{"compound": "trigonal Zn4S3Se", "space_group": "P3m1", "system": "under 3 GPa", "method": "GGA-PBEsol", "volume per atom [Å^3/atom]": 19.3}
{"compound": "rhombohedral PbSiC2", "space_group": "R3m", "method": "r2SCAN meta-GGA", "calculated E_gap [eV]": 0.82}
{"compound": "tetragonal MgZn3O4", "space_group": "I-42m", "system": "-1.2% (001) biaxial strain", "method": "GGA-PBEsol", "strain component in the direction normal to (001) [%]": 1.811}
{"compound": "trigonal NaYMn3O8", "space_group": "P3m1", "method": "PBE+U", "largest single-site spin moment (m_max) [μ_B]": 3.140}
{"compound": "Ge2MoCrSe6", "system": "sheet", "method": "GGA-PBEsol", "remark": "not the ground state", "vacuum work function [eV]": 5.08}
{"compound": "BaSrTi2O6", "space_group": "P4/mmm", "system": "-0.75% uniaxial strain along [001]", "method": "GLLB-SC", "calculated minimum direct band gap [eV]": 3.938, "experiment": "BaSrTi2O6 (alloy, Pm-3m): smallest direct gap = 3.96 eV (film, optical transmittance)"}
{"compound": "BAlN2", "space_group": "P-4m2", "system": "-1.5% biaxial strain in the (001) plane", "method": "PET-OMAD-S (machine-learned potential)", "strain energy [meV per atom]": 5.627, "mean in-plane stress (negative in compression) [GPa]": -7.703}
{"compound": "trigonal LiAg2", "space_group": "P-3m1", "method": "GGA-PBEsol", "volume per atom [Å^3/atom]": 16.0}
{"compound": "rhombohedral GeSiC2", "space_group": "R3m", "system": "under 1 GPa", "method": "HSE06@PBE", "calculated minimum direct band gap [eV]": 1.907}
{"compound": "orthorhombic Cd2ZnS2Se", "space_group": "Imm2", "system": "-0.8% (010) biaxial strain", "method": "HSE06@PBE", "calculated minimum direct band gap [eV]": 1.745}
{"compound": "trigonal Mg5HgSe5Te", "space_group": "P3m1", "method": "PET-OMat-S (machine-learned potential)", "ΔHf [eV atom⁻¹]": -1.00}
{"compound": "orthorhombic CuCoMnO4", "space_group": "Cmcm", "method": "PBE+U", "ΔHf [eV atom⁻¹]": -1.33}
{"compound": "orthorhombic Fe4Co", "space_group": "Fmmm", "method": "DFT-LDA", "density of states within about 0.2 eV of the Fermi energy [states/eV per atom]": 0.655, "degree of spin polarisation around EF [%]": -21.71, "largest single-site spin moment (m_max) [μ_B]": 2.595}
{"compound": "rhombohedral LaYGeI2", "space_group": "R3m", "system": "+3% (0001) biaxial strain", "method": "GGA-PBEsol", "calculated E_gap [eV]": 0.40}
{"compound": "PbBr2", "space_group": "Pnma", "system": "+1% uniaxial strain along [100]", "method": "rev-vdW-DF2", "longest center-to-vertex distance in the Pb coordination polyhedron [Å]": 3.060, "average transverse strain [%]": -0.179}
{"compound": "orthorhombic HfZrTi2O8", "space_group": "C222", "method": "CHGNet 0.3.0 (machine-learned potential)", "volume per atom [Å^3/atom]": 13.1}
{"compound": "hexagonal InS", "space_group": "P63mc", "method": "GGA-PBE", "remark": "doubtful", "DOS at EF [states/eV per atom]": 0.346}
{"compound": "rhombohedral ScAlO3", "space_group": "R3c", "system": "-1.6% (0001) biaxial strain", "method": "GGA-PBEsol", "strain component in the direction normal to (0001) [%]": 1.302}
{"compound": "hexagonal TaWCo6", "space_group": "P-6m2", "method": "GGA-PBE", "calculated E_gap [eV]": 0.00}
{"compound": "monoclinic HfZrS2Se2", "space_group": "Cm", "system": "+2.25% axial strain in the [001] direction", "method": "HSE06 hybrid DFT", "calculated E_gap [eV]": 1.18}
{"compound": "tetragonal Ba2AlVSe6", "space_group": "P4/mmm", "method": "GGA-PBE", "length of lattice vector a [Å]": 4.986, "unit-cell edge length c [Å]": 10.32, "calculated density [g/cm^3]": 5.350, "average distance from each atom to its closest neighbor [Å]": 2.711}
{"compound": "Cs3La3Si2Cl4", "space_group": "Cc", "method": "PET-OMat-S+D3(BJ) (machine-learned potential)", "bulk elastic modulus [GPa]": 20}
{"compound": "Ga2BAsSb2", "space_group": "I-4m2", "method": "GGA-PBEsol", "remark": "doubtful: the k-mesh, or the interpolation on it, may be too coarse", "density of states within about 0.2 eV of the Fermi energy [states/eV per atom]": 0.342}
{"compound": "monoclinic Nb3AsP2", "space_group": "Cm", "system": "ordered Cm structure with 25% unlike-atom pairs", "method": "r2SCAN meta-GGA", "density of states within about 0.4 eV of the Fermi energy [states/eV per atom]": 0.251, "energy measured from that of the Cm ordering with an unlike-pair fraction of 42% [meV per atom]": -3.746}